Computed values

trigonal Ga3InSe3S (P3m1) was studied in PET-OMat-S+D3(BJ) (machine-learned potential) (remark: without LO-TO splitting), where its maximum zone-center phonon frequency (no LO-TO splitting) equals 298 cm-1. Within PET-OMAD-S (machine-learned potential), WP2 (P63/mmc) (remark: without LO-TO splitting) is found to have a maximum zone-center phonon frequency (no LO-TO splitting) of 527 cm-1. In the lab, WP2 (C2/m) shows a highest zone-centre phonon of 508 cm⁻¹ (single crystal, Raman scattering). rhombohedral Al2PAs (R3m) was studied in DFT-r2SCAN (remark: without LO-TO splitting), where its maximum zone-center phonon frequency (no LO-TO splitting) equals 421 cm-1. hexagonal AlTa (P-6m2) was studied in EAM (force field) (remark: doubtful: it relaxed to a cell whose proportions differ from the given one's by over 8%; without LO-TO splitting), where its maximum zone-center phonon frequency (no LO-TO splitting) equals 212 cm-1. Within DFT-PBE, cubic InLi2La (Fm-3m) (external pressure of 0.5 GPa) (remark: without LO-TO splitting) is found to have a maximum zone-center phonon frequency (no LO-TO splitting) of 310 cm-1. cubic NaTaO3 (Pm-3m) was studied in DFT-PBE (remark: without LO-TO splitting), where its maximum zone-center phonon frequency (no LO-TO splitting) equals 563 cm-1. trigonal Ga6PAs2Sb3 (P3m1) (cell parameters taken from In6PAs2Sb3) was studied in DFT-r2SCAN (remark: without LO-TO splitting), where its maximum zone-center phonon frequency (no LO-TO splitting) equals 281 cm-1. Within PET-OMat-S (machine-learned potential), WMoO6 (P4mm) (remark: without LO-TO splitting) is found to have a maximum zone-center phonon frequency (no LO-TO splitting) of 963 cm-1. Within DFT-PBE, an isolated sheet of Ga5AlSe6 (under an in-plane biaxial strain of -0.75%) (remark: without LO-TO splitting) is found to have a maximum zone-center phonon frequency (no LO-TO splitting) of 383 cm-1. cooperite (PtS) (-3% (100) biaxial strain) was studied in GFN1-xTB (tight binding) (remark: without LO-TO splitting), where its maximum zone-center phonon frequency (no LO-TO splitting) equals 396 cm-1. hexagonal MoTiS4 (P-6m2) was studied in DFT (LDA) (remark: without LO-TO splitting), where its maximum zone-center phonon frequency (no LO-TO splitting) equals 449 cm-1. Within rev-vdW-DF2, tetragonal SnCdO2 (P4mm) (remark: without LO-TO splitting) is found to have a maximum zone-center phonon frequency (no LO-TO splitting) of 468 cm-1. Within DFT-PBE, rutile TiO2 (remark: without LO-TO splitting) is found to have a maximum zone-center phonon frequency (no LO-TO splitting) of 770 cm-1. Experimentally, it has a highest zone-centre phonon of 826 cm⁻¹ (rutile, Raman). Within MACE-MPA-0 (machine-learned potential), monoclinic Sn2PbBaO6 (Pm) (remark: without LO-TO splitting) is found to have a maximum zone-center phonon frequency (no LO-TO splitting) of 682 cm-1. Within PET-OMat-S+D3(BJ) (machine-learned potential), monoclinic WSnO5 (C2) (remark: without LO-TO splitting) is found to have a maximum zone-center phonon frequency (no LO-TO splitting) of 892 cm-1. Within DFT-r2SCAN, orthorhombic CaSrAsCl (Pmmm) (remark: without LO-TO splitting) is found to have a maximum zone-center phonon frequency (no LO-TO splitting) of 234 cm-1. trigonal AlGaNP (P3m1) was studied in PET-OMat-S (machine-learned potential) (remark: without LO-TO splitting), where its maximum zone-center phonon frequency (no LO-TO splitting) equals 522 cm-1. orthorhombic VSi4C5 (Imm2) was studied in MACE-MPA-0 (machine-learned potential) (remark: without LO-TO splitting), where its maximum zone-center phonon frequency (no LO-TO splitting) equals 764 cm-1. Within PET-OMat-S (machine-learned potential), rhombohedral Al2Ta5C3 (R-3m) (remark: without LO-TO splitting) is found to have a maximum zone-center phonon frequency (no LO-TO splitting) of 650 cm-1. Within DFT-r2SCAN, hexagonal-diamond Ge (P63/mmc) (+2.4% (0001) biaxial strain) (remark: without LO-TO splitting) is found to have a maximum zone-center phonon frequency (no LO-TO splitting) of 284 cm-1. Measurements on unstrained Ge (4-layer polytype, P63/mmc) find a highest zone-centre phonon of 299 cm⁻¹ (powder, Raman). Within CHGNet 0.3.0 (machine-learned potential), tetragonal NaO4I (I41/a) (-2.4% axial strain in the [110] direction) (remark: without LO-TO splitting) is found to have a maximum zone-center phonon frequency (no LO-TO splitting) of 759 cm-1. Measurements on unstrained NaO4I (I41/a) find a highest zone-centre phonon of 847.3 cm⁻¹ (powder, 293 K, Raman). Within PET-OMAD-S+D3(BJ) (machine-learned potential), As3Sb (Pm) (remark: without LO-TO splitting) is found to have a maximum zone-center phonon frequency (no LO-TO splitting) of 207 cm-1. rhombohedral Sn5GeSi4 (R3m) was studied in PET-MAD-S 1.6 (machine-learned potential) (remark: without LO-TO splitting), where its maximum zone-center phonon frequency (no LO-TO splitting) equals 397 cm-1. Within DFT-PBE, tetragonal SnO2 (P42/nmc) (remark: without LO-TO splitting) is found to have a maximum zone-center phonon frequency (no LO-TO splitting) of 665 cm-1. In experiments on SnO2 (rutile, P42/mnm), the highest zone-centre phonon is 776 cm⁻¹ (B2g Raman).